Computed values

TlF-II by rev-vdW-DF2 => mean atomic volume 21.9 Å3/atom [measured: volume = 21.68 Å³/atom (diffraction)]
triclinic LiBe₅NOF₁₂ (P1) by r2SCAN+rVV10 => mean atomic volume 11.5 Å3/atom
tetragonal Au₅CdSi (P4/mmm) by DFT-r2SCAN => mean atomic volume 17.9 Å3/atom
cubic Ca₂Y₆SbSe₇ (Fm-3m) by DFT-r2SCAN => mean atomic volume 25.1 Å3/atom
ScHf4Ir3Pt2Sn2Bi2Te (Imm2) by DFT-r2SCAN => mean atomic volume 21.6 Å3/atom
orthorhombic Li₃Mn₃Sn₂ (Cmmm) by DFT-r2SCAN => mean atomic volume 17.1 Å3/atom
rhombohedral Sn₄Te₃ (R-3m) by rev-vdW-DF2 => mean atomic volume 31.2 Å3/atom
tetragonal La₃MgH₄ (P4/mmm) by DFT-r2SCAN => mean atomic volume 19.7 Å3/atom
monoclinic AsSe₂ (C2/m) by DFT-r2SCAN => mean atomic volume 25.1 Å3/atom
hexagonal BiTa₃S₆ (P-62m) by DFT-r2SCAN => mean atomic volume 20.9 Å3/atom
hexagonal Ti₂InN (P6₃/mmc) by DFT-r2SCAN => mean atomic volume 14.3 Å3/atom
cubic LiMgAg₆ (Fm-3m) by DFT-r2SCAN => mean atomic volume 17.0 Å3/atom
monoclinic La₂B₈O₁₅ (P2/c) by DFT-r2SCAN => mean atomic volume 8.7 Å3/atom
hexagonal MgRhIn (P-62m) by DFT-r2SCAN => mean atomic volume 17.8 Å3/atom
rock-salt InP (Fm-3m) by DFT-r2SCAN => mean atomic volume 20.7 Å3/atom [measured: InP (F-43m): volume = 25.27 Å³/atom (diffraction)]
orthorhombic ScZr₂N₃F₂ (Cmcm) by DFT-r2SCAN => mean atomic volume 14.8 Å3/atom
trigonal Re₆OsIr (P-3m1) by DFT-r2SCAN => mean atomic volume 14.5 Å3/atom
orthorhombic NbNiIr (Pnma) by DFT-r2SCAN => mean atomic volume 14.3 Å3/atom
rhombohedral ZnPt₂Te₂ (R-3m) by r2SCAN+D4 => mean atomic volume 21.1 Å3/atom
tetragonal Sr₄La₄Al₆WSiO₂₄ (P4mm) by DFT-r2SCAN => mean atomic volume 11.0 Å3/atom
rhombohedral MgMn(BO₃)₂ (R-3) by r2SCAN+U => mean atomic volume 8.7 Å3/atom
hexagonal LiPd₂Ga (P6₃/mmc) by DFT-r2SCAN => mean atomic volume 15.8 Å3/atom
triclinic Li₂HoYMg₂W₂N₈ (P1) by DFT-r2SCAN => mean atomic volume 13.6 Å3/atom
orthorhombic PrIr₂Si₂ (Pnma) by DFT-r2SCAN => mean atomic volume 18.7 Å3/atom